Simulation summary

When I4LiNa3 (P-43m, No. 215) is calculated with GW (G0W0 from PBEsol), the computed E_g (direct) is 6.060 eV. We ran DFT (r2SCAN) on P2Zn3 (Pn-3m, No. 224) and found that its cell volume per atom is 17.9 Å3/atom. Experiment gives P2Zn3 (P42/nmc) a volume of 18.59 Å³/atom (diffraction). We ran PW91 on Ag4Bi (Ccce, No. 68) (at a pressure of 0.5 GPa) and found that its cell volume per atom is 22.0 Å3/atom. We ran DFT (LDA) on wurtzite AlN (ε_biax = +0.8% in the (10-10) plane) and found that its strain energy is 1.630 meV/atom and its average in-plane normal stress (+ tensile, − compressive) is 3.288 GPa.